When SnHgAg2Te4 (space group I-42m) is calculated with HSE06+D3, the calculated least direct gap is 0.38 eV, the calculated band gap with spin-orbit coupling is 0.13 eV, the density is 6.75 g/cm³ and the energy above competing phases is 47 meV/atom.
We ran HSE06 on La2SrTe4 (space group I-42d) and found that its calculated least direct gap is 1.92 eV, its density is 6.27 g/cm³ and its energy above competing phases is 7 meV/atom.
When SnAg2Tl2Te4 (space group P2/c) is calculated with HSE06, the calculated least direct gap is 0.21 eV.
We ran r2SCAN0 on TiSn2O4 (space group P42/mbc) and found that its calculated least direct gap is 2.89 eV, its density is 5.47 g/cm³ and its energy above competing phases is 62 meV/atom. When TiSn2O4 (P42/mbc) is measured, the optical gap is 1.5 eV (roughly, the onset of the photovoltage, at an unstated temperature, by surface photovoltage spectroscopy, on a powder).
When Ga4SrO7 (space group C2/c) is calculated with HSE06, the calculated least direct gap is 4.35 eV, the calculated band gap with spin-orbit coupling is 4.35 eV, the density is 4.63 g/cm³ and the energy above competing phases is -17 meV/atom.
We ran HSE06 on Mg2AsN3 (space group Cmc2_1) and found that its calculated least direct gap is 4.22 eV.
We ran r2SCAN+rVV10 on Mg2Cd2Te3Se (space group P-4m2) and found that its calculated least direct gap is 1.74 eV.
We ran HSE06 on SnScNaO4 (space group Pmc2_1) and found that its calculated least direct gap is 4.66 eV, its calculated band gap with spin-orbit coupling is 4.56 eV, its density is 5.00 g/cm³ and its energy above competing phases is 6 meV/atom.